First-principles data

With PBEsol+U, we obtain for La$_{2}$GdAl$_{3}$Te$_{6}$ (P1) a net magnetic moment μ of 0.6 Bohr magnetons per atom.
With DFT-PBEsol, we obtain for Fe$_{2}$Pd (Cmmm) a net magnetic moment μ of 1.9 Bohr magnetons per atom.
Calculations on CsOsF$_{6}$ (R$\bar{3}$m) with HISS yield a net magnetic moment μ of 0.4 Bohr magnetons per atom.
Calculations on Cu2SiO4 (I-42d) (+1.6% biaxial strain in the (001) plane) with DFT-r2SCAN yield a net magnetic moment μ of 0.3 Bohr magnetons per atom.
Calculations on HfCo$_{2}$In (Fm$\bar{3}$m) with PBEsol+SOC yield a net magnetic moment μ of 0.3 Bohr magnetons per atom.
Calculations on Ni$_{4}$MnGe$_{3}$ (Im$\bar{3}$m) with DFT-PBEsol (remark: not the ground state) yield a net magnetic moment μ of 0.5 Bohr magnetons per atom.
Calculations on Cu$_{2}$NiPbO$_{4}$ (P2/m) with vdW-DF-cx (remark: not the ground state) yield a net magnetic moment μ of 0.2 Bohr magnetons per atom.
With HISS, we obtain for XA-type Fe$_{2}$CoSi (biaxially strained by +0.75% in the (001) plane) (remark: doubtful: the run may have ended in a false, metastable or unconverged electronic or spin state) a net magnetic moment μ of 1.7 Bohr magnetons per atom. Experiment gives unstrained Fe2CoSi (inverse Heusler Xa (Hg2CuTi type), F-43m) a saturation moment per atom of 1.248 μB.
Calculations on Eu$_{2}$FeH$_{6}$ (Fm$\bar{3}$m) (biaxially strained by +0.5% in the (001) plane) with DFT-PBEsol yield a net magnetic moment μ of 1.6 Bohr magnetons per atom.
With DFT-r2SCAN, we obtain for Cr$_{3}$Si (Fm$\bar{3}$m) ([001] axis strained by +1.6%, remaining dimensions unchanged) (remark: doubtful) a net magnetic moment μ of 0.5 Bohr magnetons per atom.
With DFT-r2SCAN, we obtain for Ba$_{3}$FeBi$_{2}$O$_{9}$ (P$\bar{3}$m1) (1.5 GPa) a net magnetic moment μ of 0.3 Bohr magnetons per atom.
With DFT-HSE06, we obtain for Mg$_{4}$MnSe$_{2}$Te$_{3}$ (Imm2) (keeping the Cd$_{4}$MnSe$_{2}$Te$_{3}$ lattice) a net magnetic moment μ of 0.5 Bohr magnetons per atom.
Calculations on CrCoGe (P6$_{3}$/mmc) with DFT-HSE06 yield a net magnetic moment μ of 1.4 Bohr magnetons per atom.
Calculations on Sr$_{2}$Mn$_{2}$OTe$_{2}$F$_{2}$ (I4/mmm) (-1.5% axial strain in the [110] direction) with DFT-PBEsol yield a net magnetic moment μ of 0.0 Bohr magnetons per atom.
With DFT-PBEsol, we obtain for Ni$_{2}$AuAg$_{3}$ (P4/mmm) a net magnetic moment μ of 0.1 Bohr magnetons per atom.
With DFT (LDA), we obtain for MgMnCo$_{2}$ (P4/mmm) a net magnetic moment μ of 0.9 Bohr magnetons per atom.
With r2SCAN+rVV10, we obtain for TiCo2Ge (I4/mmm) a net magnetic moment μ of 0.5 Bohr magnetons per atom. Experimentally, TiCo2Ge (L2_1, Fm-3m) has a saturation moment per atom of 0.485 μB.
Calculations on Ta$_{5}$Co (P2/m) with r2SCAN+rVV10 yield a net magnetic moment μ of 0.1 Bohr magnetons per atom.
With DFT-r2SCAN, we obtain for Fe$_{3}$Cd (Cmmm) (remark: doubtful: a reported test of magnetic order or of stability may not show what is said of it) a net magnetic moment μ of 2.0 Bohr magnetons per atom.
With DFT-r2SCAN, we obtain for MnCo$_{2}$Sn$_{3}$ (Cmmm) (biaxially strained by +1% in the (100) plane) a net magnetic moment μ of 1.0 Bohr magnetons per atom.
Calculations on Sc$_{5}$Cr (Cmmm) with DFT-r2SCAN (remark: not the ground state) yield a net magnetic moment μ of 0.6 Bohr magnetons per atom.
With DFT-PBEsol, we obtain for HfZrMoCo (P4mm) (keeping the HfZrMoRh lattice) a net magnetic moment μ of 0.1 Bohr magnetons per atom.
With RS-DDH, we obtain for Li$_{2}$MnSnSe$_{4}$ (I$\bar{4}$) (biaxially strained by +1.5% in the (001) plane) a net magnetic moment μ of 0.0 Bohr magnetons per atom.
Calculations on FeAg$_{2}$Cu (P4/mmm) with TM yield a net magnetic moment μ of 0.7 Bohr magnetons per atom.